Computed values

PET-MAD-S 1.6 (machine-learned potential) gives InBN2 [P3m1, #156] a volume of 10.5 A^3/atom.
PBEsol gives Cu2InGaSe4 [I-4, #82] ([001] axis strained uniaxially by +4.5%) a volume of 23.1 A^3/atom.
Experimentally, MgS (Fm-3m) has a volume of 17.61 Å³/atom (diffraction). PBE+D3(BJ) predicts that MgS (magnesium monosulfide) [P6_3mc, #186] has a volume of 22.2 A^3/atom.
PBE predicts that SiVP3 [Pnma, #62] has a volume of 17.4 A^3/atom.